Simulation summary

## Pb3SeTe2 [Immm]
GGA-PBEsol results
volume per atom: 31.7 Å^3/atom

## monoclinic strontium aluminate, biaxially strained by -0.5% in the (100) plane
MACE-MPA-0+D3(BJ) (machine-learned potential) results
volume per atom: 13.8 Å^3/atom
lab value: unstrained SrAl2O4 (P21): volume = 13.71 Å³/atom (diffraction)

## Ca4HfO8Pt [P2/m], biaxially strained by -3% in the (010) plane
PET-OMAD-S (machine-learned potential) results
volume per atom: 12.1 Å^3/atom

## SnPbSeTe [R3m]
r2SCAN+rVV10 results
volume per atom: 30.3 Å^3/atom

## Al5AsP2Sb2 [P1]
r²SCAN results
volume per atom: 24.2 Å^3/atom

## CoO2Pt [R-3m]
GGA-PBEsol results
volume per atom: 10.1 Å^3/atom

## Br6C6 [P2_1/c]
r2SCAN+rVV10 results
volume per atom: 20.5 Å^3/atom

## NO2ScTi [Imma]
r²SCAN results
volume per atom: 10.7 Å^3/atom

## Bi6LaY5 [C2/m], ε_[100] = -0.8%, uniaxial
PET-MAD-S 1.6 (machine-learned potential) results
volume per atom: 32.4 Å^3/atom

## Ag4Pd2Ti [C2/m], P = 10 GPa
PET-OMat-S (machine-learned potential) results
volume per atom: 15.5 Å^3/atom

## CuGaMg2Se4 [I-4], P = 6 GPa
HSE results
volume per atom: 22.2 Å^3/atom

## SrSc2S3O [Cmc21], +1.5% biaxial strain in the (001) plane
r²SCAN results
volume per atom: 20.0 Å^3/atom